Computed values

At the HSE06+D3(BJ) level, 2H-tungsten diselenide (at 1 GPa) shows a theoretical E<sub>g</sub>^dir of 1.965 eV. Experimentally, WSe2 (P63/mmc) at ambient pressure has a smallest direct gap of 1.62 eV (spectroscopic ellipsometry).

At the r2SCAN level, Al3GaC2O2 (Fmm2) shows an effective mass of electrons of 0.28 m_0.